## Mg₂CdZnO₄(010) slab (Amm2, No. 38), 4.0 Å thick
DFT-PBE results
calculated electronic band gap: 0.00 eV

## Mo₃InSe₃ (P6₃/m, No. 176)
TPSS results
calculated electronic band gap: 0.00 eV
expt.: band gap 0 eV (a metal, no gap)

## VWSi₄(010) slab (Cmmm, No. 65), 11.7 Å thick
DFT-r2SCAN results
calculated electronic band gap: 0.00 eV

## orthorhombic MgSiN₂(100) slab, 8.0 Å thick
PBE0@PBE results
calculated electronic band gap: 4.12 eV
expt.: bulk MgSiN2 (Pna21): band gap 5.6 eV (X-ray emission and absorption)